| compound | symmetry | experiment | functional | mean atomic volume [Å³ per atom] |
|---|---|---|---|---|
| AgLuS2 | Pnma | - | r²SCAN | 21.7 |
| La4Si3 | P-1 | - | r²SCAN | 27.2 |
| Al2Sr3As4 | C2/c | - | r2SCAN+rVV10 | 26.6 |
| CdCu2SiS4 | Pmn2_1 | volume 19.24 Å³/atom (diffraction) | r²SCAN | 19.1 |
| Si4OCl4 | Pm | - | r2SCAN+D4 | 24.4 |
| ThNd3N4 | Pm-3m | - | r2SCAN+rVV10 | 17.0 |
| BiK | P4/mmm | - | vdW-DF-cx | 33.0 |
| Cd3AgRbTe4 | Cm | - | r2SCAN+rVV10 | 34.5 |
| Ca2Na2Br3Cl3 | P1 | - | r²SCAN | 29.0 |
| In2Mg | I4/mmm | - | PBEsol | 23.6 |
| NbSb2 (niobium diantimonide) | C2/m | volume 22.25 Å³/atom (130 K, diffraction) | r²SCAN | 22.9 |
| SmSiBO5 | P31 | - | r²SCAN | 10.9 |